DFT results

## AgAuCl2 in Pccm
vdW-DF-cx results
volume per atom: 24 Å3/atom

## GaAlN2 in P3m1
hybrid DFT (HSE06) results
volume per atom: 11 Å3/atom

## PbNb2CF2 in P-3m1, no. 164
r2SCAN+rVV10 results
volume per atom: 15 Å3/atom

## Pt2Al3 in P-3m1, no. 164
rev-vdW-DF2 results
volume per atom: 16 Å3/atom

## NaYTe2 in R-3m, no. 166
r2SCAN+rVV10 results
volume per atom: 31 Å3/atom

## CaGaN in P4/nmm, no. 129
hybrid DFT (HSE06) results
volume per atom: 16 Å3/atom
measured: volume 16.05 Å³/atom (diffraction)

## Mg2IrH3 in Fmmm, no. 69
DFT-PBEsol results
volume per atom: 11 Å3/atom

## TiNF in P4/nmm, no. 129
r2SCAN+rVV10 results
volume per atom: 11 Å3/atom

## mixed-valence perovskite CsAuCl3
r2SCAN+rVV10 results
volume per atom: 29 Å3/atom
measured: volume 30.49 Å³/atom (diffraction)

## RbSb2F7 in P2_1/m, no. 11
DFT (r2SCAN) results
volume per atom: 19 Å3/atom
measured: RbSb2F7 (P21/c): volume 18.00 Å³/atom (diffraction)

## Ir2ZnGe in Fm-3m, no. 225
DFT (r2SCAN) results
volume per atom: 14 Å3/atom

## Rb2GeBr4 in I4/mmm, no. 139
r2SCAN+rVV10 results
volume per atom: 36 Å3/atom

## KIn4Cl5 in I-4, no. 82
r2SCAN+rVV10 results
volume per atom: 29 Å3/atom

## HfZrO4 in P-4m2, no. 115
DFT (r2SCAN) results
volume per atom: 11 Å3/atom

## Cu2As in P4/nmm, no. 129
DFT (r2SCAN) results
volume per atom: 14 Å3/atom
measured: volume 14.21 Å³/atom (diffraction)

## Lu5(BO3)3(CO3)3 in P3
DFT (r2SCAN) results
volume per atom: 13 Å3/atom

## Li2CdGe in F-43m
DFT (r2SCAN) results
volume per atom: 17 Å3/atom

## TlF in Imm2
r2SCAN+rVV10 results
volume per atom: 20 Å3/atom
measured: TlF (Pma2): volume 20.52 Å³/atom (diffraction)

## NH4(Cl2)(HCl)Cl in Cm, no. 8
optB86b-vdW results
volume per atom: 15 Å3/atom

## ZrAsS in P4/nmm, no. 129
DFT (r2SCAN) results
volume per atom: 18 Å3/atom

## CaPtSb in Pnma, no. 62
DFT (r2SCAN) results
volume per atom: 22 Å3/atom

## K3PtH6 in P-3m1, no. 164
DFT-PBEsol results
volume per atom: 20 Å3/atom

## CaIrIn4 in Pmma, no. 51
DFT (r2SCAN) results
volume per atom: 23 Å3/atom

## FrRb2GeF7 in P4/mbm, no. 127
DFT (r2SCAN) results
volume per atom: 18 Å3/atom